Simulation summary

orthorhombic SnGeSi₂O₈ (space group Amm2)
functional: r2SCAN meta-GGA
remark: doubtful: it includes the strain energy of another functional's geometry
ΔEf: -2.23 eV per atom

ThCN (space group C2/m), +2% biaxial strain in the (100) plane, other dimensions held
functional: SevenNet-l3i5 (machine-learned potential)
ΔE vs. the undeformed cell: 9.352 meV atom⁻¹
average of the two in-plane principal stresses (tension taken as positive): 4.097 GPa

monoclinic ordered Sb₂S₁.₅Te₁.₅ (space group Cm)
functional: PBE+D3
ΔEf: -0.20 eV per atom

B2 RhY, under uniaxial strain of -2.25% in the [001] direction
functional: revPBE
near-Fermi-level density of states (DOS, window half-width ≈ 0.2 eV): 0.526 states/eV per atom
ΔE vs. the undeformed cell: 1.784 meV atom⁻¹
applied uniaxial stress (σ > 0 for tension): -1.865 GPa

rhombohedral Hg₅Mg₃Se₂Te₆ (space group R3m)
functional: DFT-LDA
ΔEf: -0.43 eV per atom

ScCrGa2 (space group P4/mmm)
functional: SCAN
remark: not the ground state
magnetic moment: 0.73 Bohr magnetons per atom

rhombohedral indium sesquioxide (space group R-3)
functional: DFT (PBEsol)
volume per atom: 13.5 Å³/atom
experimental value: In2O3 (R-3c): volume = 12.61 Å³/atom (diffraction)

rhombohedral H₂TaNbO₆ (space group R-3)
functional: DFT-LDA
electron band mass: 0.51 m_0

orthorhombic WNb (space group Cmme)
functional: DFT (PBE)
volume per atom: 17.0 Å³/atom

tetragonal TiNbHf₂O₈ (space group P-4m2)
functional: PET-OMat-S (machine-learned potential)
remark: without LO-TO splitting
ω_max(Γ): 669 cm⁻¹

TaV2NbSi4 (space group Pmmm)
functional: DFT (PBEsol)
longest Si–X distance (X = first-shell neighbor): 2.906 Å

Hg2CuTi-type CoTi₂Si, +2% (001) biaxial strain, out-of-plane dimension fixed
functional: DFT (PBE)
magnetic moment: 0.75 Bohr magnetons per atom

orthorhombic ordered Ge₀.₂₅Si₀.₇₅C (space group Pmm2)
functional: GFN1-xTB (tight binding)
remark: without LO-TO splitting
ω_max(Γ): 740 cm⁻¹

trigonal Ge₃SSeTe (space group P3m1)
functional: PET-OMat-S (machine-learned potential)
remark: without LO-TO splitting
ω_max(Γ): 230 cm⁻¹

cubic manganese disulphide (space group Pa-3)
functional: RPBE
near-Fermi-level density of states (DOS, window half-width ≈ 0.4 eV): 0.489 states/eV per atom
DOS spin polarization near EF: -94.81 %
maximum site-projected spin moment: 1.088 μ_B
experimental value: MnS2 (pyrite, Pa-3): ordered moment = 5 μB (for Mn)

tetragonal MoOS (space group P4/nmm)
functional: PET-OMAD-S (machine-learned potential)
remark: doubtful: it relaxed to a cell whose proportions differ from the given one's by over 8%
volume per atom: 13.0 Å³/atom